formula, symmetry, case, method, volume per atom [Å3/atom], experimental value
TiMoS2TeSe, "P3m1, #156", 2 + 2 superlattice, rVV10, 22, -
YSiGe, P6/mmm, 3 + 3 superlattice, r2SCAN+D3(BJ)+SOC, 20, -
MgSnO3, Cmcm, -, rigid-ion Morse (force field), 11, -
ordered Ag2Si0.5Ge0.5STe2, "Cm, #8", 2 + 2 superlattice, PET-OMat-S (machine-learned potential), 28, -
BaPdRuSiGe, "C222, #21", 2 + 2 superlattice, r2SCAN, 21, -
WV2Re2Al, "Pm, #6", 2 + 2 superlattice, HISS+SOC, 15, -
Sc4CoZnAl2, R-3m, -, SevenNet-0 (machine-learned potential), 18, -
ordered Mg0.75Zn0.25Se0.5Te0.5, "Pmm2, #25", -, PBEsol, 28, -
SrMgNiPdSi2, "P2/m, #10", 1 + 1 superlattice, PBEsol, 18, -
scheelite YNbO4, -, -, r2SCAN, 12, YNbO4 (C2/c): volume 12.22 Å³/atom (diffraction)
CoSiGe, P4/mbm, 1 + 1 superlattice, PBEsol, 13, -
ordered Cd0.5Hg0.5S, "R3m, #160", -, LDA, 24, -
LaYCd6, "P4/mmm, #123", 1 + 1 superlattice, HISS, 24, -
MnCrB2, P2/c, 2 + 2 superlattice, PBEsol, 8, -
HfTiIr2, P4/mmm, 1 + 1 superlattice, TPSS, 16, -
IrRhSi2, "P2_1/m, #11", 1 + 1 superlattice, SG4, 14, -
ordered Ba0.5Sr0.5LaNO, "R3m, #160", 2 + 2 superlattice, r2SCAN, 19, -
ordered Sc0.5Ga0.5N, "Pmc2_1, #26", -, PBEsol, 13, -
ordered Cu3Si0.5Ge0.5, "P2_1/m, #11", 2 + 2 superlattice, PBEsol, 12, -
RuAl2, Pnma, -, HSE06, 14, -
AlB2-type CaSi2, "P6/mmm, #191", -, r2SCAN, 20, CaSi2 (P-3m1): volume 22.25 Å³/atom (diffraction)
tetragonal BaTiO3, P4mm, -, MS-PBEl, 13, volume 12.85 Å³/atom (diffraction)
Mg2CoRhGa3, "P2/m, #10", 2 + 2 superlattice, PBEsol, 16, -
Zr8MnNi, "C2/m, #12", 1 + 1 superlattice, PBEsol, 20, -